Simulation summary

## BaSrHf2O6 in Amm2, +2% biaxial strain in the (001) plane
mBJ results
electron band mass: 0.54 m_0

## YBa2Cu3O7 in Pmmm, -1% biaxial strain in the (001) plane
PET-MAD-S 1.6 (machine-learned potential) results
mean atomic volume: 13.1 A^3/atom
expt.: unstrained YBa2Cu3O7 (Pmmm): volume 13.24 Å³/atom (diffraction)

## YAl7N8 in P3m1
GGA-PBEsol results
hole effective mass mh* harmonically averaged over directions: 1.041 m_0

## AlTi in P4/nmm, uniaxial [100] strain of -1%
rSCAN results
mean density of states in a window of roughly ±0.2 eV centred on EF: 0.889 states/eV per atom
mean Fermi speed: 2.676 10⁵ m/s
E(ε) − E(0): 0.777 meV atom⁻¹
uniaxial stress (tension positive): -1.672 GPa